SbTeI in P21/c by PET-OMAD-S (machine-learned potential) (remark: doubtful: it includes the strain energy of another functional's geometry) => formation energy -0.26 eV/atom; vs lab value: SbTeI (C2/m): formation enthalpy -55.9 kJ/mol (at 298 K, by electromotive force measurements)
NiCdO4 in Amm2, at 15 GPa by vdW-DF-C09 => volume 9.6 Å³/atom
Au3Zn in Pm-3m by r²SCAN+rVV10 => volume 16.5 Å³/atom; vs lab value: Au3Zn (Cmce): volume 16.26 Å³/atom (diffraction)
ErPtCu4 in F-43m by LDA => density of states within about 0.2 eV of the Fermi level 2.184 states/eV per atom, spin polarisation near the Fermi level -80.30 %, largest spin moment on one atom 2.528 μB
NbMoSe3Te in P3m1 by r²SCAN+D3(BJ) => formation energy -0.71 eV/atom
TaSiC2 in P63mc by GGA-PBEsol => volume 12.2 Å³/atom
PtO2, two-dimensional (2D) nanosheet, +1.6% biaxial strain in its plane by GGA-PBEsol => ionization energy 6.90 eV
YMn6Ge6 in P6/mmm by GGA-PBE => volume 14.6 Å³/atom
TiTaNi3Al3 in R3m by PET-OMat-S (machine-learned potential) => shear modulus (Hill average) 47.72 GPa, Young's modulus (Hill average) 129.0 GPa, elastic constant C11 220.8 GPa, elastic constant C12 126.0 GPa, elastic constant C13 86.35 GPa, elastic constant C33 264.2 GPa
HfNBr, two-dimensional (2D) nanosheet, +1% biaxial strain in its plane by PET-OMat-S+D3(BJ) (machine-learned potential) => lowest optical phonon at the zone centre (negative if imaginary) 47.51 cm⁻¹
γ-Si3N4 by GGA-PBEsol => volume 8.3 Å³/atom; vs lab value: Si3N4 (P63/m): volume 10.39 Å³/atom (200 K, diffraction)
TiWO5 in Pmn21 by GGA-PBEsol => computed band gap 0.91 eV
Ru2Co2NiSi10 in Cm, +1% biaxial strain in the (001) plane by BLYP => density of states within about 0.4 eV of the Fermi level 0.377 states/eV per atom
Sr2ZrSnO6 in P4/mmm by PW91 (remark: doubtful: it includes the strain energy of another functional's geometry) => formation energy -2.83 eV/atom
La2TiFeO6 in P4/mmm, at 5 GPa by GGA-PBEsol => net magnetic moment 0.14 μB/atom
Sn2GeSi in Pmm2, -1% biaxial strain in the (001) plane by LDA => longest distance from Si to its first shell of neighbours 2.570 Å, strain normal to the (001) plane 0.908 %
face-centered cubic Al by PET-OMat-S (machine-learned potential) => shear modulus (Hill average) 26.90 GPa, Young's modulus (Hill average) 72.19 GPa, elastic constant C11 104.8 GPa, elastic constant C12 61.78 GPa, elastic constant C44 31.21 GPa; vs lab value: shear modulus 26 GPa (fcc), Young's modulus 70.3 GPa (99% purity), C11 108.2 GPa (single crystal, 293 K, isothermal), C12 62 GPa (fcc), C44 28.21 GPa (single crystal, 293 K, adiabatic)
monoclinic HfO2 in P21/c by GGA-PBE => mean electron effective mass 1.46 m_e
HfZrGe2O8 in P-4m2 by GGA-PBE => hole mass (harmonic mean over directions) 1.643 m_e
FeTaO4 in F222 by HSE => computed band gap 3.45 eV
zinc-blende CuI by GGA-PBEsol => lattice constant a 5.943 Å, density 6.028 g/cm³, mean distance to the nearest neighbour 2.573 Å; vs lab value: a = 6.06 Å (zincblende), density 5.63 g/cm³ (298 K)
Pt3Cd7 in Im-3m by PET-OMAD-S (machine-learned potential) => longitudinal speed of sound in a polycrystal 3.174 km/s, transverse speed of sound in a polycrystal 1.228 km/s, elastic Debye temperature 151.3 K
cubic spinel Ge3N4 by GGA-PBEsol => mean electron effective mass 0.39 m_e
Cs2InGaSe4 in I-42m by MACE-MPA-0 (machine-learned potential) => formation energy -0.93 eV/atom
Mo3WS8 in Imm2, +1.5% uniaxial strain along [100] by optB88-vdW => computed band gap 0.76 eV
Ga2AlAs3 in Imm2, +0.8% uniaxial strain along [010] by GGA-PBE => computed band gap 0.63 eV
LiPtAgGa in F-43m by PET-OMAD-S (machine-learned potential) => lowest optical phonon at the zone centre (negative if imaginary) 134.0 cm⁻¹
K3MnF5 in P4/mbm by PBE+U => lattice constant a 7.143 Å, lattice constant c 6.584 Å
Cu2SiP2 in Pmmm, at 5 GPa by r²SCAN => volume 14.5 Å³/atom
CaSn in Cmcm, +2% uniaxial strain along [001] by WC => density of states within about 0.2 eV of the Fermi level 0.495 states/eV per atom, energy relative to the unstrained cell 2.512 meV/atom, uniaxial stress, positive in tension 1.249 GPa
PbZnS2 in R-3m, at 4 GPa by GGA-PBEsol => computed band gap 0.00 eV
ZrNbN2 in P4/mmm by MACE-MPA-0 (machine-learned potential) => lowest optical phonon at the zone centre (negative if imaginary) -27.24 cm⁻¹